| compound | symmetry | case | functional | remark | top optical phonon [cm⁻¹] | expt. |
|---|---|---|---|---|---|---|
| NaInAs2O7 | C2 | - | GGA-PBEsol | without LO-TO splitting | 872 | - |
| RbMgCl3 (rubidium magnesium chloride) | Pm-3m, #221 | +1% biaxial strain in the (110) plane | WC | without LO-TO splitting | 291 | - |
| Ag2HgSnS4 | I-42m | +1% uniaxial strain along [001], other dimensions held | GGA-PBEsol | without LO-TO splitting | 323 | - |
| Ge2As2Te5 | P-3m1 | -2.4% biaxial strain in the (10-10) plane, other dimensions held | r2SCAN+rVV10 | without LO-TO splitting | 200 | - |
| AlAgSeS | P3m1 | - | r²SCAN | without LO-TO splitting | 445 | - |
| Mn2NiPt9 | P-3m1, #164 | +0.8% biaxial strain in the (0001) plane | r²SCAN | without LO-TO splitting | 211 | - |
| SrGa4Se7 | C2/c | - | r²SCAN | without LO-TO splitting | 290 | - |
| RbNbTe2 | P-6m2, #187 | - | GGA-PBEsol | without LO-TO splitting | 260 | - |
| Sc2GaN3 | Pmmm, #47 | - | GGA-PBEsol | without LO-TO splitting | 674 | - |
| Sc2InAlN4 | Pm | - | SevenNet-l3i5 (machine-learned potential) | without LO-TO splitting | 643 | - |
| BiBr3 | C2/m | - | vdW-DF2 | without LO-TO splitting | 148 | - |
| MgCdHgSe3 | Cm, #8 | - | GGA-PBEsol | without LO-TO splitting | 275 | - |
| Ga4NP2As | I-42m, #121 | +5.4% shear strain between [110] and [001] | GGA-PBEsol | without LO-TO splitting | 548 | - |
| Mg4CdZnO6 | C2/m, #12 | - | GGA-PBEsol | without LO-TO splitting | 603 | - |
| Hf6MoWCo4 | I4/mmm, #139 | - | r²SCAN | without LO-TO splitting | 206 | - |
| Nb2TiMo | Fm-3m | - | GGA-PBEsol | without LO-TO splitting | 239 | - |
| LuBiO2S | P3m1, #156 | - | PET-OMAD-S (machine-learned potential) | without LO-TO splitting | 403 | - |
| HfTaTi2N4 | Pmm2 | - | PET-MAD-S 1.6 (machine-learned potential) | without LO-TO splitting | 696 | - |
| Ga2AlAsSb2 | P3m1, #156 | - | r²SCAN | without LO-TO splitting | 332 | - |
| In2BiSbS6 | Pmn21 | +1.5% biaxial strain in the (100) plane | GGA-PBEsol | without LO-TO splitting | 305 | - |
| AuIn3P2Se2 | P-4m2 | - | MACE-MPA-0 (machine-learned potential) | without LO-TO splitting | 304 | - |
| In2GaF5 | I4mm, #107 | - | rVV10 | without LO-TO splitting | 556 | - |
| CrN (chromium mononitride) | P63mc, #186 | on the lattice of MoN | r²SCAN | doubtful; without LO-TO splitting | 602 | CrN (Fm-3m): highest zone-centre phonon 403 cm⁻¹ (film, 300 K, far-infrared ellipsometry) |
| Y3TaSe7 | Cmcm | - | MACE-MPA-0 (machine-learned potential) | without LO-TO splitting | 242 | - |
| Gd2Si2O7 (gadolinium pyrosilicate) | C2/m, #12 | at 5 GPa | r²SCAN | without LO-TO splitting | 1081 | - |
| VNbC | R3m, #160 | - | GGA-PBEsol | without LO-TO splitting | 689 | - |
| Sn4Ge7Si | P3m1 | -1% biaxial strain in the (0001) plane | GGA-PBEsol | without LO-TO splitting | 353 | - |
| Pb5S4Te | I-4m2, #119 | - | SevenNet-0 (machine-learned potential) | without LO-TO splitting | 182 | - |
| In5AlP4As2 | P3m1, #156 | +1.6% biaxial strain in the (0001) plane | HSE06 | without LO-TO splitting | 426 | - |
| Ta2CSe2 | R-3m | - | r2SCAN+D3(BJ) | without LO-TO splitting | 583 | - |
| AgIn3As2S2 | P-4m2 | at 1.5 GPa | HSE06 | without LO-TO splitting | 300 | - |
| TaRu5Si4 | P4/mmm | - | r²SCAN | without LO-TO splitting | 457 | - |